When orthorhombic platinum silicide (Pnma) (under 1.5 GPa) is calculated with WC, the density of states within about 0.2 eV of the Fermi level is 0.229 states/eV per atom. When Sn2RbAs3O12 (R-3) is calculated with PBEsol+D3, the computed smallest direct gap is 2.525 eV. We ran CHGNet 0.3.0 (machine-learned potential) on rock-salt titanium carbide and found that its longitudinal speed of sound in a polycrystal is 9.181 km/s, its transverse speed of sound in a polycrystal is 4.586 km/s and its elastic Debye temperature is 706.9 K. Experimentally, it has a longitudinal speed of sound of 10.12 km/s (ceramic, ultrasonic pulse-echo), a transverse speed of sound of 6.1 km/s (ceramic, 96% dense, pulse-echo ultrasonic) and a Debye temperature of 935 K (300 K). When PbMgIn2 (P63/mmc) is calculated with MACE-MPA-0 (machine-learned potential), the formation energy is 0.07 eV per atom. When ordered Ba0.5Sr0.5TiO3 (Amm2) is calculated with LDA, the volume is 11.8 Å³ per atom. When rock-salt indium monotelluride (under 4 GPa) is calculated with LDA, the volume is 26.4 Å³ per atom. Experiment gives InTe (Fm-3m) at ambient pressure a volume of 29.22 Å³/atom (diffraction). We ran LDA on Al2NCl (P3m1) and found that its computed band gap is 0.00 eV. When TaVO4 (I-4m2) (under biaxial strain of -1% in the (110) plane) is calculated with PBEsol, the lattice constant a is 3.875 Å, the lattice constant c is 9.560 Å, the density is 6.848 g/cm³, the mean distance to the nearest neighbour is 1.972 Å, the shortest distance from V to its first shell of neighbours is 1.977 Å and the longest distance from V to its first shell of neighbours is 2.048 Å.